A15 Ta3Sb: theory against experiment

Superconducting temperature. Calculations give 0 K with anisotropic Eliashberg theory in PBEsol, 0 K with isotropic Eliashberg theory in PBEsol, 0.2 K with anisotropic Eliashberg theory in r2SCAN, 0 K with Eliashberg theory (on r2SCAN's linear response, with PBEsol's spin-orbit correction), by isotropic Eliashberg theory and 0.1 K with isotropic Eliashberg theory in r2SCAN. Experiment gives 0.7 K (A-15, approximate composition), 0.72 K (A15) and 0.67 K (in a somewhat non-stoichiometric sample, from the heat capacity, on a sintered polycrystal).

Volume. Calculations give 18.13 Å³/atom with r2SCAN+rVV10, 18.27 Å³/atom with PET-MAD-S 1.6 (machine-learned potential), 17.98 Å³/atom with PBEsol, 18.22 Å³/atom with HSE06, 18.25 Å³/atom with vdW-DF-cx, 18.63 Å³/atom with SevenNet-0 (machine-learned potential), 18.59 Å³/atom with PBE, 17.93 Å³/atom with MS2, 18.99 Å³/atom with LAK, 17.92 Å³/atom with AM05, 18.08 Å³/atom with OFR2, 18.73 Å³/atom with PET-OMat-S (machine-learned potential), 18.29 Å³/atom with r2SCAN and 17.53 Å³/atom with LDA. Measurements give 18.24 Å³/atom (diffraction).

Lattice constant a. Calculations give 5.299 Å with PBE, 5.27 Å with r2SCAN, 5.241 Å with PBEsol and 5.213 Å with LDA. In the lab it is 5.274 Å (295 K, powder XRD).